{"formula": "urea (CH4N2O)", "sg": "P-42_1m, #113", "case": "2 GPa", "xc": "HISS", "theoretical band gap [eV]": 7.63, "lab value": "CH4N2O (P-421m) at ambient pressure: optical gap 6.18 eV (optical data)"}
{"formula": "trigonal ScInPo2", "sg": "P-3m1, #164", "xc": "hybrid DFT (HSE06)", "theoretical band gap [eV]": 0.00}